Task: estimate the PET-OMAD-S (machine-learned potential) result for In2AlN3 (space group P3m1).
Answer: second-order elastic constant C44 50.82 GPa, ν_VRH 0.318, empirical Vickers hardness estimate 9.300 GPa, isotropic aggregate V_P 6.200 km s⁻¹, polycrystalline transverse sound velocity 3.205 km s⁻¹ and elastic-constant Debye temperature T_D 445.5 K

Task: estimate the DFT (PBEsol) result for LiGaSb (space group P6_3/mmc).
Answer: density 5.417 g cm⁻³, nearest-neighbor distance averaged over all atoms 2.861 Å, a-axis length 4.888 Å, lattice constant c 5.879 Å and mean bond length between the Sb site and its 7 nearest neighbours 2.958 Å

Q: What does bond-order (force field) give for zinc telluride?
A: The cell volume per atom is 27.4 Å^3/atom.
Experimentally, it has a volume of 28.22 Å³/atom (diffraction).

Q: What does r2SCAN meta-GGA give for Ga2PSb (space group P-4m2)?
A: The cell volume per atom is 24.3 Å^3/atom.

Q: What does DFT (PBEsol) give for rocksalt lead(II) selenide ((111) in-plane biaxial strain of -0.5%) (remark: without LO-TO splitting)?
A: The highest phonon wavenumber at q = 0 (without LO–TO splitting) is 53 1/cm.
Measurements on unstrained PbSe (Fm-3m) find a zone-centre TO phonon of 5.4 meV (far-infrared reflection).

Q: What does DFT (PBEsol) give for matlockite-type SrFBr (space group P4/nmm)?
A: The Hill shear modulus is 23.59 GPa, the E_Hill is 60.41 GPa, the second-order elastic constant C11 is 83.87 GPa, the second-order elastic constant C12 is 28.70 GPa and the second-order elastic constant C13 is 36.18 GPa.
Experimentally, it has a C11 of 88.7 GPa and a C13 of 35 GPa.

Q: What does DFT (PBEsol) give for C54 TiSi2 (space group Fddd)?
A: The room-temperature resistivity is 10.9 uOhm cm.
In the lab, it shows a resistivity of 17 μΩ cm (silicide on bulk Si).

Task: estimate the DFT-LDA result for tetragonal titanium dihydride.
Answer: electronic DOS in a window of about ±0.2 eV centered on the Fermi energy 0.390 states/eV per atom, ħω_p (directional average) 3.164 eV, Drude ħω_p (ab-plane component) 3.135 eV, ħω_p,c 3.219 eV, orientationally averaged ρλ figure of merit 14.90 10⁻¹⁶ Ω m² and basal-plane ρλ 15.18 10⁻¹⁶ Ω m²